First-principles data

monoclinic PbAg2Se3 [No. 9] by HSE06 → calculated band gap 0.00 eV
monoclinic HfSmF7 [No. 4] by GW (G0W0@r²SCAN) (remark: 4f levels left out) → calculated band gap 11.54 eV
cubic MoCa6O8 [No. 225] by r²SCAN+U+rVV10 → calculated band gap 1.58 eV
CaY2BeO5 [P21/c] by r2SCAN → calculated band gap 4.00 eV
Na2Cd(SO4)2 [C2/c] by HSE06 → calculated band gap 6.11 eV
Sc4Al2O9 [P21/c], start: r²SCAN by GW (G0W0@r²SCAN) → calculated band gap 7.24 eV
tetragonal yttrium digermanate (Y2Ge2O7) [No. 92] by HSE06 → calculated band gap 5.83 eV
monoclinic lanthanum(III) molybdate (La2Mo3O12) [No. 15] by HSE06 → calculated band gap 5.10 eV [experiment: band gap 3.6 eV (crystalline La2Mo3O12 with isolated MoO4 tetrahedra, powder, diffuse reflectance)]
Sr2TeS [R-3m] by HSE06 → calculated band gap 2.46 eV
triclinic WTa3Bi12O28 [No. 1] by HSE06 → calculated band gap 1.50 eV
monoclinic cadmium orthovanadate (Cd3V2O8) [No. 4] by HSE06 → calculated band gap 4.36 eV
TiGeO4 [Cmcm] by HSE06 → calculated band gap 3.11 eV
Sc3SnN2 [P63/mmc] by HSE06 → calculated band gap 0.00 eV
tetragonal He2Ba2CuScO4 [No. 123] by HSE06 → calculated band gap 3.59 eV
tetragonal Al2SrTe4 [No. 97] by HSE06 → calculated band gap 2.15 eV
Zn8GaAl15O32 [R-3m] by r²SCANh → calculated band gap 5.67 eV
hexagonal silver aluminium oxide (AgAlO2) [No. 194] by r²SCAN+U+rVV10 → calculated band gap 1.91 eV [experiment: AgAlO2 (Pna21): optical gap 2.95 eV (at an unstated temperature, on a powder)]
orthorhombic Mn3Ba4O10 [No. 64] by HSE06 → calculated band gap 3.68 eV
rhombohedral Si19Te8 [No. 161] by an optimally tuned hybrid with spin-orbit coupling → calculated band gap 1.26 eV
defect chalcopyrite CdIn2Se4 [I-4] by HSE06 → calculated band gap 1.85 eV [experiment: band gap 1.3 eV (β, indirect, absorption edge)]
triclinic Dy6Pr17LaO36 [No. 1] by GW (G0W0@r²SCAN) (remark: 4f levels left out) → calculated band gap 5.82 eV
trigonal Dy2O2CN2 [No. 164] by HSE06 (remark: 4f levels left out) → calculated band gap 5.21 eV
hexagonal NbZrN2 [No. 194] by HSE06 → calculated band gap 0.00 eV
thortveitite-type indium pyrosilicate by DD-RSH-CAM with spin-orbit coupling → calculated band gap 6.52 eV
double perovskite TaInSr2O6 by HSE06 → calculated band gap 5.88 eV [experiment: band gap 3.84 eV (powder, diffuse reflectance)]
cubic Sc2MgTe4 [No. 227] by HSEsol → calculated band gap 1.05 eV
Tl2InGaTe4 [I-42m] by G0W0 with spin-orbit coupling → calculated band gap 1.08 eV [experiment: Tl2InGaTe4 (alloy, I4/mcm): band gap 0.85 eV (thermal gap from resistivity and Hall carrier density)]
Zr8N7 [C2/m] by PBEsol → calculated band gap 0.00 eV
Ba2Cu2HfS5 [C2/m] by DD-r²SCANH with spin-orbit coupling → calculated band gap 1.21 eV
orthorhombic Bi3O2F5 [No. 62] by HSE06 → calculated band gap 4.63 eV
rhombohedral InAsF6 [No. 148] by HSE06 → calculated band gap 4.72 eV
monoclinic Au5Ag [No. 8] by r2SCAN → calculated band gap 0.00 eV